Computed values

| compound | symmetry | functional | remark | theoretical E$_{gap}$ [eV] | measured |
|---|---|---|---|---|---|
| CuIn5S8 | F-43m | HSE06 | - | 1.15 | CuIn5S8 (alloy, Fd-3m): band gap 1.5 eV (optical gap) |
| Os2IrB2 | I4/mmm | LDA | - | 0.00 | - |
| ScGeO2N | C2/m | HSE06 | - | 3.33 | - |
| Ca$_3$Na$_2$S$_4$ | R$\bar{3}$m | HSE06 | - | 3.92 | - |
| AlNi$_2$Ho$_2$ | Immm | r2SCAN | 4f levels left out | 0.00 | - |
| AlInI$_4$ | C2/m | HSE06+D3 | - | 1.83 | - |
| cubic K2SnCl6 | Fm-3m | HSE06 | - | 3.72 | - |
| Lu$_2$O$_2$S | P$\bar{3}$m1 | GW (G₀W₀@r2SCAN) | - | 4.74 | band gap 4.48 eV (powder, diffuse reflectance) |